First-principles data

According to r²SCAN, of the electrons alone, at long wavelengths, HfO4Se [Pnma] has a birefringence of 0.112 and a refraction index of 1.909.

According to r²SCAN+rVV10, SSe2 [C2] has a density ρ of 4.04 g/cm3, an energy relative to competing phases of 35 meV atom⁻¹ and a cohesion energy of 2.79 eV per atom.

At the r²SCAN level, LaAuSc2Te6 [Cmc21] shows a volume of 34.5 Å^3/atom.

According to r²SCAN+U, vanadium(III) oxyfluoride [Pnma] has a shear modulus G of 49 GPa and a modulus of elasticity of 127 GPa.

At the r²SCAN+rVV10 level, Sc3GeSe2 [Immm] shows a calculated electronic band gap of 0.00 eV.

At the PBE0 level, strontium calcium oxide (SrCa5O6) [C2/m] shows a calculated smallest valence-to-conduction band separation at the same k-point of 6.22 eV, a calculated band gap including spin-orbit coupling of 5.92 eV, a density ρ of 3.70 g/cm3 and an energy relative to competing phases of 18 meV atom⁻¹.

According to r²SCAN, CuGaSSe [I2_12_12_1] has a phonon thermal conductivity κph in the direction where it is highest, from the Boltzmann equation with r2SCAN at 300 K of 7.27 W m-1 K-1.

At the r²SCAN+U level, Zn4MnO5 [I-4m2] shows a calculated smallest valence-to-conduction band separation at the same k-point of 0.85 eV.

According to r²SCAN, wurtzite-stannite CdCu2S4Si has a formation enthalpy of -0.64 eV per atom.

At the r²SCAN level, thorium protactinium carbide (Th3PaC4) [Fmm2] shows a formation enthalpy of -0.45 eV per atom.

According to HSE06, charge-disproportionated calcium ferrate(IV) has a volume of 10.6 Å^3/atom.

At the Boltzmann equation in r²SCAN level, barium calcium oxide (BaCa2O3) [P-3m1] shows a relative coherence contribution to the lattice thermal conductivity at 300 K (BTE, r2SCAN) of 7.40 %, a ratio of largest to smallest principal lattice thermal conductivity at 300 K from the phonon Boltzmann equation at the r²SCAN level of 1.32, a lowest principal lattice thermal conductivity at 300 K from the phonon Boltzmann equation with r2SCAN force constants of 3.28 W m-1 K-1, a mean relative phonon linewidth at 300 K (BTE, r2SCAN) of 3.46 % and a mean phonon thermal conductivity at 300 K calculated with the r2SCAN functional of 4 W m-1 K-1.

At the r²SCAN+rVV10 level, MgGa2As2Te2S2 [P-3m1] shows a magnetic moment of 0.00 μB per atom.

At the r²SCAN+U level, Gd2CuMnO6 [P21/c] shows a calculated electronic band gap of 0.00 eV.

At the r²SCAN+U level, PtVO4 [P-421m] shows a magnetic moment of 0.00 μB per atom.

At the r²SCAN level, the (113) surface of sodium barium oxide (Na2BaO) [P4/nmm] shows a surface energy per unit area of 0.31 J/m^2.

At the the bands' velocities (r²SCAN, with PBEsol's spin-orbit correction) level, Ir2PtInSn2 [Amm2] (spin-orbit: if heavy) shows a r2SCAN plasma energy including any spin-orbit correction of 5.34 eV.

According to r²SCAN, the Li-Ba-Cd compound Li2BaCd4 [I4/mmm] has a K0 of 33 GPa.

At the r²SCAN level, the (100) surface of Li-Pd-Ga compound LiPd2Ga [I4/mmm] shows a surface energy per unit area of 1.28 J/m^2.

According to HSE06, calcium thorium niobium oxide (CaThNb2O8) [C2] has a calculated smallest valence-to-conduction band separation at the same k-point of 5.49 eV.

According to r²SCAN+rVV10, barium thorium telluride (Ba2ThTe4) [Pbam] has a calculated electronic band gap of 1.70 eV.

According to Boltzmann equation in r²SCAN, SrCaB12O8N8 [C2] (temperature: 300) has a Tr(κL)/3 at 300 K from DFT (r2SCAN) and the Boltzmann transport equation of 8.37 W m-1 K-1, a lattice thermal conductivity along the least conductive direction at 300 K (r2SCAN) of 2.33 W m-1 K-1, a lattice thermal conductivity anisotropy κ_max/κ_min at 300 K (r2SCAN) of 7.5, a r2SCAN average phonon linewidth-to-frequency ratio at 300 K of 1.5 % and a relative coherence contribution to the lattice thermal conductivity at 300 K (BTE, r2SCAN) of 6.39 %.

According to r²SCAN, the (201) surface of silver copper scandium selenide (AgCu2Sc3Se6) [C2/m] has a surface energy per unit area of 0.44 J/m^2.

According to r²SCAN+rVV10, bismuth telluride (Bi7Te) [C2/m] has a volume of 35.3 Å^3/atom.

At the HSE06 level, In2O5Te [P-1] shows a calculated electronic band gap of 3.60 eV.

According to r²SCAN+rVV10, the Li-Sc-Al compound LiSc2Al5 [I4/mmm] has a shear modulus G of 70 GPa and a modulus of elasticity of 163 GPa.

According to r²SCAN+U, Ag2As2FeMn3Ni3O24P4Pt [P1] has a density ρ of 5.25 g/cm3 and an energy relative to competing phases of 24 meV atom⁻¹.

At the r²SCAN+U level, 3R-silver cobalt oxide (temperature: 300) shows a r²SCAN+U Boltzmann transport lattice thermal conductivity κ_lat along [001] at 300 K of 42.09 W m-1 K-1.

According to r²SCAN+rVV10, Ge3Sn2Te5 [R3m] has a density ρ of 6.25 g/cm3, an energy relative to competing phases of 27 meV atom⁻¹ and a cohesion energy of 3.27 eV per atom.

At the HSE06 level, calcium pyrotantalate [Imma] shows a volume of 13.0 Å^3/atom. In the lab, Ca2Ta2O7 (Fd-3m) shows a volume of 12.67 Å³/atom (diffraction).

According to r²SCAN, the (10-11) surface of hafnium tantalum tungsten arsenide (HfTa4WAs6) [P3m1] has a surface energy per unit area of 1.34 J/m^2.

According to r²SCAN, Ca8Pd [Fm-3m] has a formation enthalpy of -0.17 eV per atom.